Simulation summary

alpha-Li₂O ((001) biaxial strain, ε = +1.2%) was studied in SevenNet-l3i5 (machine-learned potential), where its average volume per atom equals 8.6 Å³ per atom. Experiment gives unstrained Li2O (Fm-3m) a volume of 8.19 Å³/atom (diffraction).